Calculated properties

[PBEsol] CdIn2SnO6 in R3, -1.5% uniaxial strain along [1-100] (remark: doubtful): static k value = 13.1
[SevenNet-l3i5 (machine-learned potential)] ScZrNi2 in Fm-3m: incompressibility = 120 GPa
[PBEsol] Ti2C in P-3m1: density of states within about 0.4 eV of the Fermi energy = 0.851 states/eV per atom
[HSE06] BaIrGe in P4/nmm: incompressibility = 30 GPa
[HSE06] Ga4C3 in R-3m (remark: without LO-TO splitting): top zone-centre optical mode = 702 1/cm
[PBEsol] YRhF6 in R-3 (remark: doubtful): volume = 15.6 Å^3/atom
[revTPSS] LaPt4Pd in F-43m: ΔEf = -0.62 eV per atom
[r2SCAN] Ni3PdO4 in Fmmm: volume = 10.4 Å^3/atom
[r2SCAN] wurtzite InAs in P63mc, -0.8% uniaxial strain along [0001] (remark: without LO-TO splitting): top zone-centre optical mode = 213 1/cm [lab value: InAs (P63mc): highest zone-centre phonon 217.2 cm⁻¹ (nanostructure, 78 K, Raman scattering)]
[MACE-MPA-0+D3(BJ) (machine-learned potential)] K2CuIrH6 in P-3m1, -0.5% biaxial strain in the (0001) plane: volume = 13.1 Å^3/atom
[r2SCAN] LaCu2Zn2 in I4/mmm, +3% biaxial strain in the (110) plane (remark: without LO-TO splitting): top zone-centre optical mode = 179 1/cm
[vdW-DF3-opt2] KLiBeTe2 in P3m1 (remark: without LO-TO splitting): top zone-centre optical mode = 460 1/cm